hexagonal CaGa₂ [P6₃/mmc]
functional: optB88-vdW
remark: doubtful: the pseudopotential, basis or grid may have caused an error; without LO-TO splitting
highest Γ-point phonon frequency: 245 cm^-1

rhombohedral Ta₄Mo₂RuCo [R-3m], (0001) in-plane biaxial strain of +2%, no out-of-plane cell relaxation
functional: DFT (PBEsol)
mean nearest-neighbour distance: 2.701 Å
d_min(Co–first shell): 2.698 Å
distance from cobalt to the furthest atom in its first coordination sphere: 2.768 Å

hexagonal tantalum phosphide [P-6m2], lattice fixed to that of MoP
functional: optB88-vdW
elastic constant C13: 228.3 GPa
elastic constant C33: 553.1 GPa
elastic constant C44: 255.6 GPa

orthorhombic RuNi₃Si₈ [Cmmm]
functional: DFT (PBEsol)
mean density of states in a window of roughly ±0.4 eV centred on E_F: 0.234 states/eV per atom

orthorhombic WMoO₆ [Imma], at 4 GPa
functional: r2SCAN meta-GGA
distance from molybdenum to the furthest atom in its first coordination sphere: 1.887 Å
volume change: -2.720 %

rhombohedral Al₂AsSb [R3m], (0001) biaxial strain, ε = -0.75%
functional: PET-OMat-S (machine-learned potential)
remark: without LO-TO splitting
highest Γ-point phonon frequency: 351 cm^-1

cubic Al₃GaN₄ [Pm-3m]
functional: DFT (PBEsol)
lowest optical phonon frequency at Γ (imaginary shown as negative): 226.6 cm^-1

orthorhombic zirconium titanate [Cmmm]
functional: PET-OMAD-S (machine-learned potential)
volume per atom: 11 Å^3/atom

stishovite (SiO2) [P42/mnm]
functional: non-SCC DFTB (tight binding)
energy difference ΔE with respect to the Pna21 phase: 162.5 meV/atom

rhombohedral MgCdTe₂ [R3m]
functional: r²SCAN+rVV10
volume per atom: 34 Å^3/atom

monoclinic CoCuGeSi [Pm], uniaxially strained by -0.8% along [010]
functional: MACE-MPA-0 (machine-learned potential)
strain energy: 0.119 meV/atom
uniaxial stress σ (positive in tension): -0.350 GPa

trigonal Y₂LuScO₆ [P3m1], (0001) biaxial strain, ε = +0.75%
functional: SevenNet-0 (machine-learned potential)
strain energy: 1.244 meV/atom
average in-plane stress (tensile positive): 2.002 GPa

demicheleite-(Cl) (BiSCl) [Pnma], at 3 GPa
functional: HSE06 hybrid DFT
calculated direct gap E_g,dir: 2.509 eV
measured: BiSCl (Pnma) at ambient pressure: band gap 1.89 eV (experimental value quoted from Springer Materials)

triclinic Li₃MnGe₄ [P-1]
functional: DFT (PBE)
E_f: -0.2 eV per atom

monoclinic Ge₃Si₂C₃ [Pm], (100) biaxial strain, ε = +1.6%
functional: DFT (PBEsol)
mean density of states in a window of roughly ±0.2 eV centred on E_F: 0.051 states/eV per atom
strain energy: 4.655 meV/atom
average in-plane stress (tensile positive): 3.681 GPa

MnS [Cmc21], +1% uniaxial strain along [001]
functional: DFT (PBEsol)
volume per atom: 19 Å^3/atom
measured: unstrained MnS (F-43m): volume 21.95 Å³/atom (diffraction)

SrCaFeTaO6 [F-43m]
functional: DFT-LDA
magnetic moment per atom: 0.4 μB per atom

LiI [P63mc]
functional: DFT (PBE)
lowest optical phonon frequency at Γ (imaginary shown as negative): 32.20 cm^-1
relative permittivity ε_r (electronic contribution, averaged over directions): 3.158
orientationally averaged refractive index in the long-wavelength limit: 1.777
birefringence n_∥ − n_⊥ relative to the optic axis: 0.008
measured: LiI (Fm-3m): electronic permittivity 3.8, refractive index 1.955 (at 589.3 nm)

orthorhombic MnPtTe₂ [Pmma], uniaxially strained by +1% along [100]
functional: DFT (PBE)
mean density of states in a window of roughly ±0.2 eV centred on E_F: 0.686 states/eV per atom
spin polarisation near the Fermi level: -16.44 %
largest on-site spin moment: 3.066 μ_B

tetragonal HfSi₅N₈ [I-4]
functional: GLLB-SC
m_h* (harmonic average over directions): 2.207 mₑ

rhombohedral Cd₂In₃ScO₈ [R-3m]
functional: MACE-MPA-0 (machine-learned potential)
volume per atom: 14 Å^3/atom

tetragonal Y₂BiO₂ [I4/mmm], (001) biaxial strain, ε = +1.5%
functional: DFT (PBEsol)
strain energy: 5.090 meV/atom
average in-plane stress (tensile positive): 2.697 GPa

trigonal CdZn₅S₆ [P3m1]
functional: PET-OMat-S (machine-learned potential)
volume per atom: 21 Å^3/atom

tetragonal Ba₂ZrTiO₆ [P4/mmm]
functional: MACE-MPA-0+D3(BJ) (machine-learned potential)
volume per atom: 14 Å^3/atom

trigonal W₂MoCrN₄ [P-3m1], uniaxially strained by -2% along [0001]
functional: AM05
remark: doubtful: the average over energy may be far from the value at the Fermi level itself, and can even change the other way
mean density of states in a window of roughly ±0.2 eV centred on E_F: 0.463 states/eV per atom

monoclinic Hf₃NiSi₄ [Pm], (010) biaxial strain, ε = +2.25%
functional: DFT (PBE)
volume per atom: 17 Å^3/atom

monoclinic silver metavanadate [C2/c]
functional: DFT (PBE)
cell length a: 11.35 Å
b: 10.63 Å
cell parameter along the c axis: 5.813 Å
mass density: 4.276 g/cm^3
mean nearest-neighbour distance: 1.805 Å
angle between the a and c axes of the conventional cell: 113.7 deg
measured: a = 10.45, b = 9.926, c = 5.526 Å (powder X-ray diffraction, on the paper's own axes); AgVO3 (orthorhombic): density 5200 kg/m³, or 5.2 g/cm³

trigonal ScGe₂BiSe₅ [P3m1], (0001) biaxial strain, ε = -1%
functional: rev-vdW-DF2
out-of-plane strain ε_⊥ for the (0001) orientation: 0.917 %

2H-silver, (0001) biaxial strain, ε = -2.4%
functional: PBE+D3(BJ)
mean density of states in a window of roughly ±0.2 eV centred on E_F: 0.281 states/eV per atom
Fermi-surface average of v_F: 13.52 10⁵ m/s
average in-plane stress (tensile positive): -5.853 GPa

rhombohedral MgZnO₂ [R3m]
functional: revPBE
E_f: -1.9 eV per atom

tetragonal Sr₂TiRuO₆ [I4/m]
functional: DFT (PBEsol)
magnetic moment per atom: 0.2 μB per atom

PbHg3SeTe3 [P4/mmm], at 1.5 GPa
functional: DFT (PBEsol)
remark: doubtful
mean density of states in a window of roughly ±0.2 eV centred on E_F: 0.455 states/eV per atom